DFT results

When MoGe in P213, no. 198 is calculated with HISS, the volume is 14.9 Å³/atom.

When C3Ge2Si in Imm2, no. 44 is calculated with GFN1-xTB (tight binding), the volume is 12.4 Å³/atom.

When SiGe7 in P-4m2 (at 2 GPa) is calculated with HSE06, the volume is 22.0 Å³/atom.

When NiAs-type titanium arsenide in P63/mmc, no. 194 (at 4 GPa) is calculated with optB88-vdW, the volume is 17.3 Å³/atom.

When HfSnSe4 in C2/m, no. 12 is calculated with HSE06+D3(BJ), the volume is 24.5 Å³/atom.

When La3FeBi in R3m, no. 160 (+1% biaxial strain in the (0001) plane) is calculated with HSE12s+SOC, the volume is 29.7 Å³/atom.

We ran HSE06 on LaCuTe2 in P-421m, no. 113 and found that its volume is 32.6 Å³/atom.

When BaZnGa in P-6m2, no. 187 is calculated with WC, the volume is 27.7 Å³/atom.

When La2CdSi2 in Immm, no. 71 is calculated with PET-OMAD-S (machine-learned potential), the volume is 23.6 Å³/atom.

We ran LDA on ScAl7N8 in P3m1, no. 156 and found that its volume is 10.7 Å³/atom.

We ran r2SCAN on MgAg2TiSe4 in I-4, no. 82 and found that its volume is 26.1 Å³/atom.

When K4Cu4SeS3 in Imm2, no. 44 (-2.4% biaxial strain in the (010) plane) is calculated with PET-OMAD-S+D3(BJ) (machine-learned potential), the volume is 19.7 Å³/atom.

When ZrV3C4 in Pm-3m, no. 221 is calculated with GFN1-xTB (tight binding), the volume is 9.6 Å³/atom.

When Sn5SSe3Te in R3m (+0.75% uniaxial strain along [0001]) is calculated with SevenNet-l3i5 (machine-learned potential), the volume is 28.6 Å³/atom.

When Hf2PdN in R-3m, no. 166 is calculated with PBEsol, the volume is 14.9 Å³/atom.

When tetragonal silicon disulfide (-0.8% biaxial strain in the (001) plane) is calculated with PET-OMat-S (machine-learned potential), the volume is 23.1 Å³/atom. Experiment gives unstrained SiS2 (I-42d) a volume of 21.34 Å³/atom (diffraction).

We ran PET-MAD-S 1.6 (machine-learned potential) on IrPt3 in I4/mmm and found that its volume is 15.0 Å³/atom.

We ran r2SCAN on Cd5SnS4Se2 in P-3m1 and found that its volume is 21.8 Å³/atom.

When La6CuAuGa4 in I4/mmm is calculated with PET-OMat-S (machine-learned potential), the volume is 26.5 Å³/atom.

We ran r²SCAN+rVV10 on vanadium diantimonide (VSb2) in I4/mcm, no. 140 and found that its volume is 19.8 Å³/atom. When it is measured, the volume is 20.18 Å³/atom (293 K, diffraction).

We ran PBEsol on KBr in P42/mnm and found that its volume is 50.6 Å³/atom. As measured, KBr (Fm-3m) has a volume of 35.69 Å³/atom (diffraction).

When CdHg3STe3 in Amm2, no. 38 (+1.6% biaxial strain in the (001) plane) is calculated with GAM, the volume is 36.6 Å³/atom.

We ran PET-MAD-S 1.6 (machine-learned potential) on BaPtSi3 in I4mm, no. 107 and found that its volume is 19.7 Å³/atom.

We ran r2SCAN on Sn4BN3 in Pm-3m, no. 221 and found that its volume is 13.9 Å³/atom.